First-principles data

Q: What does HSE06 hybrid DFT give for beta-Cd3O6Te?
A: The calculated Eg is 2.47 eV.

Q: What does HSE06 hybrid DFT give for LaGaO3 [Imma]?
A: The calculated Eg is 5.21 eV.
As measured, LaGaO3 (Pnma) has a band gap of 4.4 eV.

Q: What does r2SCAN meta-GGA give for La3Cr2N6 [I4/mmm]?
A: The calculated Eg is 0.00 eV.

Q: What does G0W0 with spin-orbit coupling give for matlockite-type BaClF [P4/nmm]?
A: The calculated Eg is 8.54 eV.